Simulation summary

As measured, GdVO4 (I41/amd) has a volume of 13.63 Å³/atom (diffraction). We ran DFT (r2SCAN) on zircon gadolinium vanadate and found that its volume is 13.8 Å³ per atom.
When Co3SnB (Pm-3m) is calculated with DFT (r2SCAN), the bulk modulus is 188 GPa.